Within r²SCAN, Ag4CaBi2 [R-3m] is found to have a ρ_calc of 9.019 g/cc, a mean nearest-neighbour distance of 2.963 angstrom, a unit-cell parameter a of 4.803 angstrom, a cell length c of 24.60 angstrom and a ⟨d_NN⟩ (Bi site, 10-fold coordination) of 3.137 angstrom. Li₂GaBO₄ [I-4, tetragonal] was studied in r²SCAN, where its ρ_calc equals 3.701 g/cc, its mean nearest-neighbour distance equals 1.655 angstrom, its unit-cell parameter a equals 4.344 angstrom, its cell length c equals 7.531 angstrom and its mean first-shell distance at the O site equals 1.491 angstrom. Sn₅Ge₄C₃ [Cm, monoclinic] was studied in r²SCAN, where its ρ_calc equals 6.086 g/cc, its mean nearest-neighbour distance equals 2.158 angstrom, its unit-cell parameter a equals 17.80 angstrom, its cell length b equals 3.239 angstrom, its cell length c equals 9.680 angstrom and its β (conventional cell) equals 115.9 deg. Experimentally, LiPd2Si (Fm-3m) has a = 5.906 Å (Heusler L21, 300 K, powder XRD). Heusler LiPd₂Si was studied in r²SCAN, where its ρ_calc equals 7.997 g/cc, its mean nearest-neighbour distance equals 2.557 angstrom, its unit-cell parameter a equals 5.905 angstrom and its ⟨d_NN⟩ (Pd site, 8-fold coordination) equals 2.557 angstrom. Within HSE06, Be₂Hg₄TeSe₅ [Cm, monoclinic] is found to have a ρ_calc of 7.312 g/cc, a mean nearest-neighbour distance of 2.393 angstrom, a unit-cell parameter a of 7.229 angstrom, a cell length b of 12.36 angstrom, a cell length c of 6.827 angstrom and a β (conventional cell) of 90.61 deg. FrRuF6 [R-3] was studied in HSE06, where its ρ_calc equals 4.450 g/cc, its mean nearest-neighbour distance equals 2.032 angstrom, its unit-cell parameter a equals 8.216 angstrom, its cell length c equals 8.389 angstrom and its ⟨d_NN⟩ (Ru site, 6-fold coordination) equals 1.856 angstrom. Within r²SCAN, LaScS2 [P4/mmm] is found to have a ρ_calc of 4.623 g/cc, a mean nearest-neighbour distance of 2.806 angstrom, a unit-cell parameter a of 3.984 angstrom, a cell length c of 5.612 angstrom and a ⟨d_NN⟩ (Sc site, 6-fold coordination) of 2.813 angstrom. Within r²SCAN, VW2Mo5 [I4/mmm] is found to have a ρ_calc of 12.11 g/cc, a mean nearest-neighbour distance of 2.707 angstrom, a unit-cell parameter a of 4.431 angstrom, a cell length c of 12.55 angstrom and a ⟨d_NN⟩ (V site, 8-fold coordination) of 2.704 angstrom. Measurements on Al2S3 (β, P63mc) find a density of 2.47 g/cm³. aluminum sulfide [I4₁md, tetragonal] was studied in HSE06, where its ρ_calc equals 2.064 g/cc, its mean nearest-neighbour distance equals 2.230 angstrom, its unit-cell parameter a equals 6.743 angstrom, its cell length c equals 10.62 angstrom and its average distance from Al to its 4 nearest neighbors equals 2.272 angstrom. CaLaIrRuSn₂ [Pmm2, orthorhombic] was studied in r²SCAN, where its ρ_calc equals 8.080 g/cc, its mean nearest-neighbour distance equals 2.824 angstrom, its average distance from Ru to its 4 nearest neighbors equals 2.697 angstrom and its average distance from Ir to its 4 nearest neighbors equals 2.697 angstrom. Within r²SCAN, BaTl₂Te₄ [P4/nbm, tetragonal] is found to have a ρ_calc of 6.374 g/cc, a mean nearest-neighbour distance of 2.998 angstrom, a unit-cell parameter a of 8.693 angstrom, a cell length c of 7.285 angstrom and a ⟨d_NN⟩ (Tl site, 4-fold coordination) of 2.898 angstrom. Within HSE06, MgZn₅CdSe₇ [Cm, monoclinic] is found to have a ρ_calc of 4.948 g/cc, a mean nearest-neighbour distance of 2.486 angstrom, a unit-cell parameter a of 29.41 angstrom, a cell length b of 4.092 angstrom, a cell length c of 5.782 angstrom and a β (conventional cell) of 101.3 deg. Within HSE06, CsAuC₂ [P4/mmm, tetragonal] is found to have a ρ_calc of 4.815 g/cc, a mean nearest-neighbour distance of 1.984 angstrom, a unit-cell parameter a of 4.841 angstrom, a cell length c of 5.208 angstrom and a ⟨d_NN⟩ (Cs site, 8-fold coordination) of 3.478 angstrom. In the lab, Cu2S (chalcocite, monoclinic, P21/c) shows a density of 5.7 g/cm³. copper(I) sulfide [C2/m, monoclinic] was studied in rVV10, where its ρ_calc equals 5.707 g/cc, its mean nearest-neighbour distance equals 2.316 angstrom, its unit-cell parameter a equals 7.221 angstrom, its cell length b equals 3.877 angstrom, its β (conventional cell) equals 94.51 deg and its ⟨d_NN⟩ (S site, 6-fold coordination) equals 2.432 angstrom. Within PBEsol, Zr₂VTa [R-3m, rhombohedral] (remark: not the ground state) is found to have a ρ_calc of 9.184 g/cc, a mean nearest-neighbour distance of 2.890 angstrom, a unit-cell parameter a of 4.718 angstrom, a cell length c of 11.66 angstrom and a ⟨d_NN⟩ (Ta site, 8-fold coordination) of 2.898 angstrom. ScLaZnIn [F-43m, cubic] was studied in r²SCAN, where its ρ_calc equals 6.050 g/cc, its mean nearest-neighbour distance equals 3.190 angstrom, its unit-cell parameter a equals 7.366 angstrom and its ⟨d_NN⟩ (Sc site, 8-fold coordination) equals 3.190 angstrom.